According to PET-OMAD-S (machine-learned potential), AuCNS (R3m) has a cell volume per atom of 20.7 Å^3/atom.

According to SCAN+rVV10, MnGe<sub>2</sub>SeTe<sub>2</sub> (P3m1) (remark: not the ground state) has a cell volume per atom of 24.1 Å^3/atom.

According to HSE12s, Nb<sub>4</sub>Rh (R-3m) has a DOS within ~0.2 eV of E<sub>F</sub> of 0.624 states/eV per atom.

According to HSE06, HfZrC (P3m1) has a cell volume per atom of 16.9 Å^3/atom.

According to TM, Cu<sub>3</sub>Sn (I4/mmm) has a DOS within ~0.2 eV of E<sub>F</sub> of 0.229 states/eV per atom and a Fermi velocity averaged over the Fermi surface of 9.878 10⁵ m/s.

At the r²SCAN level, LiTlZrF<sub>6</sub> (P312) (-1.5% biaxial strain in the (0001) plane) shows a strain perpendicular to the (0001) plane of 1.634 %.

According to HSE06, B2 YAg has a calculated bandgap of 0.00 eV. When it is measured, the band gap is 0 eV (B2 (CsCl type), a metal, no gap).

At the r²SCAN level, FrCdCl<sub>3</sub> (Pm-3m) (remark: without LO-TO splitting) shows a highest Γ-point phonon frequency of 220 cm⁻¹.

At the r²SCAN level, NbRuIrCu (Pmmm) shows a DOS within ~0.2 eV of E<sub>F</sub> of 0.872 states/eV per atom, a Fermi velocity averaged over the Fermi surface of 2.895 10⁵ m/s, a direction-averaged ω<sub>p</sub> of 4.723 eV and a product of resistivity and electron mean free path, averaged over directions of 8.978 10⁻¹⁶ Ω m².

At the WC level, MgAg<sub>2</sub>Sn (P4/mmm) shows a formation energy of -0.15 eV per atom.

At the HSE06 level, LaZr<sub>2</sub>Ir<sub>2</sub> (I4/mmm) (at 2 GPa) (remark: without LO-TO splitting) shows a highest Γ-point phonon frequency of 233 cm⁻¹.

At the GGA-PBEsol level, rhombohedral Ca3SiO5 (R3m) (-1.2% biaxial strain in the (10-10) plane) (remark: without LO-TO splitting) shows a highest Γ-point phonon frequency of 960 cm⁻¹.

According to HSE06, GeO2 (Ima2) (-2% uniaxial strain along [100]) has a calculated bandgap of 5.67 eV. As measured, unstrained GeO2 (rutile, P42/mnm) has a band gap of 4.68 eV (10 K, optical absorption).

At the HSE06 level, YRb₂KI₆ (R3̄) shows a calculated bandgap of 4.60 eV.

At the SOGGA level, CdMg<sub>3</sub>ZnS<sub>2</sub>Te<sub>3</sub> (Cm) shows a harmonic mean of the directional hole effective masses of 0.591 m_e and a mixing energy relative to CdZn<sub>4</sub>S<sub>2</sub>Te<sub>3</sub> and CdMg<sub>4</sub>S<sub>2</sub>Te<sub>3</sub> in the Cm structure of 35.17 meV/atom.

At the LDA level, Fe<sub>2</sub>Pt<sub>3</sub>Ni (C2/m) shows a DOS within ~0.2 eV of E<sub>F</sub> of 0.995 states/eV per atom, a degree of spin polarisation around E<sub>F</sub> of -48.04 % and a maximum spin magnetic moment on a single atom of 2.974 μB.

According to vdW-DF2, TaMoCo2 (Cmmm) has a cell volume per atom of 14.4 Å^3/atom.

According to GGA-PBEsol, LaAuSe<sub>2</sub> (C2/m) (on the lattice of LaAuS2) (remark: without LO-TO splitting) has a highest Γ-point phonon frequency of 290 cm⁻¹.

According to LDA, antimony pentasulfide (Sb<sub>2</sub>S<sub>5</sub>) (C2/c) (remark: without LO-TO splitting) has a highest Γ-point phonon frequency of 328 cm⁻¹.

According to HSE06, NbPt3 (Pm-3m) (on the lattice of NbCo3) has a DOS within ~0.2 eV of E<sub>F</sub> of 0.728 states/eV per atom and a Fermi velocity averaged over the Fermi surface of 4.559 10⁵ m/s.

According to GGA-PBEsol, WPt<sub>2</sub>Cu (P4/mmm) has a θ<sub>D</sub>^el of 348.0 K.

According to HSE06, In<sub>2</sub>BNP<sub>2</sub> (Cm) has a formation energy of -0.10 eV per atom.

According to HSE06, CdGa<sub>2</sub>Te<sub>2</sub>Se<sub>2</sub> (C2) has a cell volume per atom of 29.6 Å^3/atom.

According to HSE06, Cs<sub>4</sub>Ca<sub>4</sub>SbPAs<sub>2</sub> (I4mm) has a calculated bandgap of 2.23 eV.